We ran r²SCAN+rVV10 on NbBaO2N (#99) and found that its V/N is 14.4 A^3/atom.
Measurements on HfS3 (P21/m) find a density of 5.7 g/cm³. We ran r²SCAN+rVV10 on HfS3 (#11) and found that its D_calc is 5.58 g cm⁻³, its E_compound − E_competing phases is -39 meV/atom and its cohesive energy Ec is 5.37 eV/atom.
We ran DFT (r2SCAN) on MoO3·2H2O (#8) and found that its net magnetization is 0.00 μB per atom.
We ran r²SCAN+rVV10 on BeLiCl3 (#12) and found that its D_calc is 2.13 g cm⁻³, its E_compound − E_competing phases is 34 meV/atom and its cohesive energy Ec is 3.74 eV/atom.
When HfCu4Be (R3m) is calculated with DFT (r2SCAN), the bandwidth of hyperbolic dispersion is 0.00 eV, the chroma is 5, the L* is 85, the redness (a*) is -1, the b* component in CIE L*a*b* color space is 5 and the smallest eigenvalue of the plasma frequency tensor is 1.84 eV.
When TiMgB4 (#191) is calculated with DFT (r2SCAN), the r2SCAN electron-phonon resistivity at room temperature in the lowest-resistivity direction is 6.25 uOhm cm, the r2SCAN electrical resistivity anisotropy ratio (max/min) is 1.15, the electrical resistivity due to phonon scattering at 77 K, calculated with Ziman's formula and the r2SCAN functional is 0.16 uOhm cm, the phonon-limited TCR at room temperature is 0.587 % per K, the Drude mean free time of electrons at room temperature from the r2SCAN functional is 35.6 fs and the intraband plasma energy at the r2SCAN level is 4.48 eV.
When SnInCl3 (#63) is calculated with r²SCAN+rVV10, the V/N is 28.9 A^3/atom.
We ran r²SCAN+rVV10 on La2SeI (#166) and found that its ΔHf is -1.73 eV/atom.
When MnVO3 (P-1) is calculated with r²SCAN+U, the D_calc is 4.81 g cm⁻³ and the E_compound − E_competing phases is 13 meV/atom.
We ran DFT (PBEsol) on ZnZr7 (#187) and found that its ΔHf is -0.01 eV/atom.
We ran r²SCAN+rVV10, for the best-conducting or the mean polarisation on Li5Cu2Ge2 (P-3m1) and found that its ħω_p of the lowest plasmon (most conductive polarisation or polarisation average) is 14.21 eV.
We ran DFT (r2SCAN) on Ir5Sc2SiB2 (#127) and found that its maximum zone-center phonon frequency without the nonanalytic correction is 569 1/cm, its wavenumber of the softest optical phonon is 82 1/cm and its vibrational frequency of scandium moving in phase with its own copies is 239 1/cm.
We ran r²SCAN+rVV10 on cubic perovskite MgCsCl3 and found that its net magnetization is 0.00 μB per atom.
Experimentally, CrO2 (P42/mnm) has a volume of 9.50 Å³/atom (diffraction). We ran r²SCAN+rVV10 on rutile CrO2 (#136) and found that its V/N is 9.3 A^3/atom.
We ran r²SCAN+rVV10 on AuLiF4 (#140) (remark: without LO-TO splitting) and found that its ω_max(Γ) is 590 1/cm.
When Na3PO4 (#121) is calculated with DFT (r2SCAN), the high-frequency dielectric constant ε∞ is 2.19.
When CaYCdTl (F-43m) is calculated with DFT (r2SCAN), the r2SCAN electron-phonon resistivity at room temperature in the lowest-resistivity direction is 17.89 uOhm cm, the r2SCAN electrical resistivity anisotropy ratio (max/min) is 1, the electrical resistivity due to phonon scattering at 77 K, calculated with Ziman's formula and the r2SCAN functional is 3.71 uOhm cm, the temperature coefficient of resistivity (TCR) due to electron-phonon scattering at room temperature, calculated with r2SCAN is 0.345 % per K, the Drude mean free time of electrons at room temperature from the r2SCAN functional is 15.9 fs and the intraband plasma energy at the r2SCAN level is 4.15 eV.
When Bi2LaKO6 (#146) is calculated with hybrid DFT (HSE06), the calculated band gap Eg is 1.16 eV.
When Al2Ba3Si2 (#71) (pair: Al Si) is calculated with PET-MAD scaled to r²SCAN, in a cluster expansion on structures that the potential relaxed and DFT didn't, the DFT-scaled disordering temperature from a machine-learning potential's cluster expansion is 1450 K, the antisite concentration at 1000 K from a DFT-scaled cluster expansion of a machine-learned potential is 8.0 % and the ordering energy ΔE_ord (CE of a machine-learned interatomic potential, with scaling to DFT) is 59 meV/atom.
We ran DFT (r2SCAN) on BePbSiO4 (#8) and found that its ΔHf is -2.55 eV/atom.
We ran r²SCAN+rVV10 on K3BaSbTe (P-6m2) and found that its net magnetization is 0.00 μB per atom.
We ran DFT (r2SCAN) on CuSeS (Pmn21) and found that its bandwidth of hyperbolic dispersion is 0.00 eV, its chroma is 15, its L* is 53, its redness (a*) is 3, its b* component in CIE L*a*b* color space is -15 and its smallest eigenvalue of the plasma frequency tensor is 4.18 eV.
When RhRu2TcB6 (#187) is calculated with DFT (r2SCAN), the V/N is 9.4 A^3/atom.
We ran the Bethe-Salpeter equation (on r²SCAN's bands) on SnClF (#62) and found that its first bright exciton's total oscillator strength is 0.63 per nm³, its singlet–triplet energy gap ΔEST is 688.2 meV, its f_osc (first bright exciton, optimal polarization) is 1.9 per nm³, its S1 exciton binding energy (BSE) is 0.471 eV and its first bright exciton energy above S1 is 0.000 meV.